Comparing methods with experiment: volume

### La2Al2I (P63/mmc)
| source | value | notes |
|---|---|---|
| PBEsol | 28.39 Å³/atom | calculated |
| r2SCAN | 29.82 Å³/atom | calculated |
| PBE | 29.68 Å³/atom | calculated |
| lab | 29.14 Å³/atom | diffraction |

### trigonal Mn2Sb2O7
| source | value | notes |
|---|---|---|
| r²SCAN+U | 11.93 Å³/atom | calculated |
| lab | 11.81 Å³/atom | diffraction |

### 12R-Ba4PrMn3O12
| source | value | notes |
|---|---|---|
| r2SCAN | 14.38 Å³/atom | calculated |
| lab | 13.85 Å³/atom | diffraction |

### C6H10Br2N2Pt (P21/c)
| source | value | notes |
|---|---|---|
| optB88-vdW | 11.83 Å³/atom | calculated |
| rVV10 | 11.69 Å³/atom | calculated |
| PET-MAD-S 1.6+D3(BJ) (machine-learned potential) | 11.61 Å³/atom | calculated |
| lab | 12.18 Å³/atom | 190 K, diffraction |

### Ce2W3O12 (C2/c)
| source | value | notes |
|---|---|---|
| HSE06 | 15.05 Å³/atom | calculated |
| r²SCAN+U | 14.94 Å³/atom | calculated |
| lab | 14.71 Å³/atom | diffraction |

### PuOI (P4/nmm)
| source | value | notes |
|---|---|---|
| r²SCAN+rVV10 | 24.77 Å³/atom | calculated |
| PBEsol | 23.89 Å³/atom | calculated |
| r2SCAN | 25.83 Å³/atom | calculated |
| lab | 24.97 Å³/atom | diffraction |

### C4H11NO3S (P21/c)
| source | value | notes |
|---|---|---|
| r²SCAN+rVV10 | 8.26 Å³/atom | calculated |
| lab | 8.63 Å³/atom | 180 K, diffraction |

### NaAlGe (P4/nmm)
| source | value | notes |
|---|---|---|
| r2SCAN | 21.06 Å³/atom | calculated |
| HSE06 | 21.3 Å³/atom | calculated |
| PBE | 21.8 Å³/atom | calculated |
| lab | 21.46 Å³/atom | diffraction |

### C8H4N4O2Pb (C2221)
| source | value | notes |
|---|---|---|
| r²SCAN+rVV10 | 11.53 Å³/atom | calculated |
| lab | 12.18 Å³/atom | 296 K, diffraction |

### double perovskite BaYCo2O5 (Pmma)
| source | value | notes |
|---|---|---|
| r2SCAN | 12.51 Å³/atom | calculated |
| lab | 12.52 Å³/atom | diffraction |

### In3Te3I (Pnma)
| source | value | notes |
|---|---|---|
| r²SCAN+rVV10 | 36.43 Å³/atom | calculated |
| lab | 35.72 Å³/atom | diffraction |

### Sc2Co (I4/mcm)
| source | value | notes |
|---|---|---|
| PBE0 | 19.64 Å³/atom | calculated |
| LDA | 17.12 Å³/atom | calculated |
| r2SCAN | 18.74 Å³/atom | calculated |
| lab | 19.04 Å³/atom | diffraction |

### Bi4Cu3V2O14 (P-1)
| source | value | notes |
|---|---|---|
| r2SCAN | 13.42 Å³/atom | calculated |
| r²SCAN+U | 13.46 Å³/atom | calculated |
| lab | 13.40 Å³/atom | 293 K, diffraction |

### Ag2TeO3 (P21/c)
| source | value | notes |
|---|---|---|
| HSE06 | 16.11 Å³/atom | calculated |
| r2SCAN | 15.29 Å³/atom | calculated |
| HSE06+D3 | 14.6 Å³/atom | calculated |
| lab | 15.13 Å³/atom | diffraction |

### Co2As (P-62m)
| source | value | notes |
|---|---|---|
| r2SCAN | 12.11 Å³/atom | calculated |
| lab | 12.40 Å³/atom | diffraction |

### epsilon-Cu3Sn (Pmmn)
| source | value | notes |
|---|---|---|
| r2SCAN | 14.03 Å³/atom | calculated |
| LDA | 13.41 Å³/atom | calculated |
| PBE | 14.66 Å³/atom | calculated |
| lab | 14.05 Å³/atom | diffraction |